DFT results

## MoReTe4 (molybdenum rhenium telluride) in P-6m2, external pressure of 1.5 GPa
rVV10 results
volume per atom: 25.8 Å^3/atom

## ScAlN2 (scandium aluminum nitride) in R-3m
DFT-r2SCAN results
volume per atom: 9.9 Å^3/atom

## Hf2TiN3 (hafnium titanium nitride) in I4/mmm
DFT-PBEsol results
volume per atom: 10.8 Å^3/atom

## AuPSSe in R3m, external pressure of 3 GPa
SevenNet-l3i5 (machine-learned potential) results
volume per atom: 21.7 Å^3/atom

## CuInTe2 in I-42d
WC results
volume per atom: 30.3 Å^3/atom
observed: volume 29.33 Å³/atom (diffraction)

## Janus SnSSe
optB88-vdW results
volume per atom: 25.4 Å^3/atom

## BaSr2Ru3O9 (barium strontium ruthenium oxide) in P4/mmm, -1% (100) biaxial strain
DFT-PBEsol results
volume per atom: 12.1 Å^3/atom

## SnMg2GeO6 in R3, +2% (11-20) biaxial strain
rigid-ion Morse (force field) results
volume per atom: 10.7 Å^3/atom

## cubic double perovskite strontium gallium tantalate
rev-vdW-DF2 results
volume per atom: 12.5 Å^3/atom
observed: Sr2GaTaO6 (I4/m): volume 12.27 Å³/atom (298 K, diffraction)

## CaF2 (calcium fluoride) in Fm-3m
revPBE+D3(BJ) results
volume per atom: 14.0 Å^3/atom
observed: volume 13.50 Å³/atom (100 K, diffraction)

## Li2CrSe2 (lithium chromium selenide) in P-4m2
SevenNet-0 (machine-learned potential) results
volume per atom: 22.1 Å^3/atom

## B4NPSb2 in R3m, external pressure of 1 GPa
PET-MAD-S 1.6 (machine-learned potential) results
volume per atom: 13.6 Å^3/atom

## alpha′-FeCo
DFT (LDA) results
volume per atom: 10.6 Å^3/atom
observed: volume 11.66 Å³/atom (diffraction)

## KSbSe2 in P2/c
DFT-PBE results
remark: doubtful: this method may have relaxed the cell to another structure than the given one
volume per atom: 34.6 Å^3/atom
observed: KSbSe2 (P-1): volume 30.48 Å³/atom (diffraction)

## Fe-Ir-Ni compound Fe2IrNi5 in I4/mmm, external pressure of 8 GPa
MACE-MPA-0 (machine-learned potential) results
volume per atom: 11.4 Å^3/atom

## ZnCr2O4 in Fd-3m, +2.4% biaxial strain in the (001) plane
rigid-ion Morse (force field) results
remark: not the ground state
volume per atom: 10.6 Å^3/atom
observed: unstrained ZnCr2O4 (Fd-3m): volume 10.32 Å³/atom (298 K, diffraction)